{"compound": "CdSO3", "space_group": "P21/m", "method": "SevenNet-0 (machine-learned potential)", "remark": "doubtful: it relaxed to a cell whose proportions differ from the given one's by over 8%", "cell volume per atom [Å³/atom]": 13.7}
{"compound": "B1 holmium arsenide", "system": "-1.5% biaxial strain parallel to (110)", "method": "PBEsol", "remark": "not the ground state", "cell volume per atom [Å³/atom]": 23.0, "experiment": "unstrained HoAs (Fm-3m): volume = 24.00 Å³/atom (diffraction)"}
{"compound": "β-titanium", "method": "LDA", "cell volume per atom [Å³/atom]": 15.8, "experiment": "volume = 17.68 Å³/atom (298 K, diffraction)"}
{"compound": "monoclinic In2N5Sc2Y", "space_group": "Cm", "system": "+1% biaxial strain parallel to (001)", "method": "SevenNet-0 (machine-learned potential)", "cell volume per atom [Å³/atom]": 12.9}
{"compound": "FeSeS", "space_group": "Pmn21", "system": "-2.4% biaxial strain in the (100) plane", "method": "PBEsol", "cell volume per atom [Å³/atom]": 14.0}
{"compound": "Y2ScGaN4", "space_group": "R-3m", "method": "revPBE", "cell volume per atom [Å³/atom]": 12.9}
{"compound": "monoclinic Ge5Pb", "space_group": "C2/m", "system": "+3% [100] uniaxial strain", "method": "PET-MAD-S 1.6 (machine-learned potential)", "cell volume per atom [Å³/atom]": 26.3}
{"compound": "Sn4AsF4Cl", "space_group": "Cm", "system": "at 1.5 GPa", "method": "LDA", "cell volume per atom [Å³/atom]": 18.5}
{"compound": "hexagonal GaHf5Sn3", "space_group": "P63/mcm", "method": "PBEsol", "cell volume per atom [Å³/atom]": 20.2}
{"compound": "tetragonal CMg6NZn2", "space_group": "P4/mmm", "system": "-1.6% biaxial strain parallel to (100)", "method": "PBE", "cell volume per atom [Å³/atom]": 16.2}
{"compound": "rock-salt HfN", "space_group": "Fm-3m", "method": "r²SCAN+rVV10", "cell volume per atom [Å³/atom]": 11.4, "experiment": "volume = 11.53 Å³/atom (diffraction)"}
{"compound": "YInSnMoS8", "space_group": "I-4m2", "method": "PBEsol", "cell volume per atom [Å³/atom]": 24.7}
{"compound": "rhombohedral Mn3NSn", "space_group": "R-3m", "method": "PET-OMat-S (machine-learned potential)", "remark": "doubtful", "cell volume per atom [Å³/atom]": 12.3}
{"compound": "monoclinic GeNiPtSi", "space_group": "P21", "system": "-1.5% [100] uniaxial strain", "method": "LDA", "cell volume per atom [Å³/atom]": 13.6}
{"compound": "orthorhombic GeSn", "space_group": "F222", "system": "-3.6% biaxial strain parallel to (100)", "method": "GFN1-xTB (tight binding)", "cell volume per atom [Å³/atom]": 19.4}
{"compound": "TiTa2Nb2N5", "space_group": "C2/m", "system": "+1% biaxial strain in the (010) plane", "method": "SevenNet-0 (machine-learned potential)", "cell volume per atom [Å³/atom]": 11.0}
{"compound": "rhombohedral GeMg2O6Sn", "space_group": "R3", "system": "-2% biaxial strain parallel to (11-20)", "method": "PBE+D3(BJ)", "cell volume per atom [Å³/atom]": 10.5}
{"compound": "rhombohedral CMoNNb", "space_group": "R3m", "method": "SevenNet-l3i5 (machine-learned potential)", "cell volume per atom [Å³/atom]": 10.9}
{"compound": "trigonal N3NbTi2", "space_group": "P-3m1", "method": "PET-MAD-S 1.6 (machine-learned potential)", "cell volume per atom [Å³/atom]": 9.9}
{"compound": "tetragonal S5Ta2", "space_group": "I4/mmm", "method": "PET-OMAD-S (machine-learned potential)", "cell volume per atom [Å³/atom]": 33.3}
{"compound": "wurtzite indium antimonide", "method": "PET-OMat-S (machine-learned potential)", "cell volume per atom [Å³/atom]": 36.5, "experiment": "InSb (F-43m): volume = 34.12 Å³/atom (diffraction)"}
{"compound": "W7Mo", "space_group": "P-4m2", "system": "-1% uniaxial strain along [110]", "method": "r²SCAN", "cell volume per atom [Å³/atom]": 16.1}
{"compound": "t-zirconium dioxide", "system": "+1% [001] uniaxial strain", "method": "PBEsol", "cell volume per atom [Å³/atom]": 11.2, "experiment": "unstrained ZrO2 (P42/nmc): volume = 11.13 Å³/atom (diffraction)"}
{"compound": "Pb2SeTe", "space_group": "P3m1", "method": "LAK", "cell volume per atom [Å³/atom]": 43.0}
{"compound": "tetragonal BaOSrTe", "space_group": "P4/mmm", "method": "MACE-MPA-0+D3(BJ) (machine-learned potential)", "cell volume per atom [Å³/atom]": 30.9}
{"compound": "bct tin", "space_group": "I4/mmm", "method": "PBEsol", "cell volume per atom [Å³/atom]": 26.1, "experiment": "volume = 29.51 Å³/atom (diffraction)"}
{"compound": "CaLa2S4", "space_group": "I-42d", "method": "SevenNet-0 (machine-learned potential)", "cell volume per atom [Å³/atom]": 23.5}
{"compound": "rhombohedral AlBiO3", "system": "-3% biaxial strain parallel to (0001)", "method": "CHGNet 0.3.0+D3(BJ) (machine-learned potential)", "cell volume per atom [Å³/atom]": 10.6}
{"compound": "trigonal GeO4Ti", "space_group": "P312", "method": "PBEsol", "cell volume per atom [Å³/atom]": 21.4}
{"compound": "monoclinic CuGaO8W2", "space_group": "P2", "method": "RPBE", "cell volume per atom [Å³/atom]": 11.5}
{"compound": "hexagonal CoGeNaO4", "space_group": "P6222", "method": "PBE+U", "cell volume per atom [Å³/atom]": 15.5}
{"compound": "monoclinic HfPtSe4", "space_group": "P2/m", "system": "+2% biaxial strain parallel to (100)", "method": "PBE+D3(BJ)", "cell volume per atom [Å³/atom]": 22.8}